Nb5W4 [I4/mmm], Zr-for-Nb substitution (Zr_Nb) (8-fold site), 1 in 15
functional: AM05
electronic density of states near the Fermi level (within about 0.4 eV): 0.855 states/eV per atom

Pd3NiSn6 [P21/c]
functional: hybrid DFT (HSE06)
electronic density of states near the Fermi level (within about 0.4 eV): 0.331 states/eV per atom

wurtzite BN, Ga-for-B substitution (Ga_B), 1 in 36
functional: hybrid DFT (HSE06)
calculated largest energy gap near the Fermi level: 6.476 eV
calculated E_gap (HOMO-LUMO): 6.476 eV
measured: undoped BN (hexagonal, P63/mmc): band gap 5.96 eV (indirect)

CsKNaP [P-3m1], (10-10) surface, 4.5 Å film
functional: hybrid DFT (HSE06)
surface energy: 0.27 J m⁻²

Ti6Pb2O [P-3m1], Mn-for-Pb substitution (Mn_Pb), 1 in 6
functional: DFT (LDA)
remark: doubtful: it includes the strain energy of another functional's geometry
energy of substitution: 1.30 eV

Ru5Ir6Co [Immm]
functional: optPBE-vdW
magnetic moment: 0.08 Bohr magnetons per atom

Ga6TeSe2S3 [P3m1], Cd-for-Ga substitution (Cd_Ga) (site 3 of 6), 1 in 18
functional: r2SCAN+D3(BJ)
lattice parameter along the a axis: 3.748 angstrom
c-axis lattice parameter: 23.58 angstrom
mean distance between the dopant and its 4 nearest neighbours: 2.547 angstrom
change in cell volume per atom: 0.151 %

Li5AuO4 [C2/m], P-for-O substitution (P_O), 1 in 16
functional: r2SCAN+rVV10
M_tot per cell: 1 Bohr magnetons
maximum local spin moment: 0.404 Bohr magnetons

Ba2CaIn2Sb4 [C2/m], (010) surface, 7.7 Å film
functional: rev-vdW-DF2
workfunction: 3.68 eV

Zr2VCo3 [P63/mmc], (10-10) surface, 8.7 Å film
functional: DFT (PBEsol)
surface energy: 2.52 J m⁻²

MgCd5S6 [R3], Zn-for-Cd substitution (Zn_Cd) (site 3 of 3), 1 in 20
functional: r2SCAN+D3(BJ)
energy of substitution: -0.22 eV

NbRuCu [I4mm]
functional: PBEsol+DMFT
largest paramagnetic-state d-shell local moment at long times: 0.132 Bohr magnetons
largest unscreened (instantaneous) d-shell local moment: 1.708 Bohr magnetons
quasiparticle mass renormalization: 1.158

ordered Zn0.5Hg1.5GeTe4 [C2]
functional: PET-OMAD-S (machine-learned potential)
S-wave velocity of the polycrystalline material: 1.515 km s⁻¹
Debye temperature from elastic constants: 160.0 K

CaMgLaAg [P4mm], Li substituting for Mg, 1 in 8
functional: WC
electronic density of states near the Fermi level (within about 0.4 eV): 0.878 states/eV per atom

Mg3Y2Au2 [Cmmm]
functional: hybrid DFT (HSE06)
calculated electronic band gap: 0.00 eV

BeZn2Te3, film, in (100) orientation,, about 8 Å thick ({110} on the underlying cubic axes)
functional: HISS
electron affinity: 3.00 eV

PdSnS [Pca21]
functional: DFT (r2SCAN)
remark: without LO-TO splitting
highest phonon wavenumber at q = 0 (without LO–TO splitting): 318 cm⁻¹

SrGa5 [P6/mmm], (11-20) surface, 9.1 Å film
functional: r2SCAN+SOC
remark: doubtful: it includes the strain energy of another functional's geometry
surface energy: 0.64 J m⁻²

Cu3NiAl6 [Amm2]
functional: DFT (r2SCAN)
formation energy: -0.21 eV/atom

CdSbP [C2], Te substituting for Sb, 1 in 8
functional: hybrid DFT (HSE06)
calculated largest energy gap near the Fermi level: 0.629 eV
calculated E_gap (HOMO-LUMO): 0.000 eV

Sr3SSe2 [Immm], neutral Se-on-S antisite defect (Se_S), 30-atom cell
functional: DFT (r2SCAN)
mean outward relaxation of the nearest neighbours around the defect: 0.050 angstrom
displacement d_max of the most displaced host atom: 0.051 angstrom

Pd2AuZn [Fm-3m]
functional: WC
calculated electronic band gap: 0.00 eV

LaSeO3F [P21/m], (010) surface, 3.7 Å film
functional: HSE12s
calculated Eg^dir: 5.451 eV

ZnSnO3 [Pnc2], (0 1 0) surface, 15.6 Å film
functional: hybrid DFT (HSE06)
calculated Eg^dir: 2.543 eV
measured: bulk ZnSnO3 (R-3): band gap 3.7 eV (powder, optical absorption)